Computed values

With r2SCAN0, we obtain for defect chalcopyrite ZnIn2Te4 a lattice constant a of 6.186 Å and a lattice constant c of 12.422 Å. In the lab, it shows a = 6.122, c = 12.24 Å (defect chalcopyrite, 298 K). Calculations on Cs2HgCl4 (space group No. 62) with r2SCAN yield a lattice constant a of 9.942 Å, a lattice constant b of 7.556 Å and a lattice constant c of 13.669 Å. Measurements on it find a = 9.789, b = 7.541, c = 13.418 Å (diffraction, on the paper's own axes).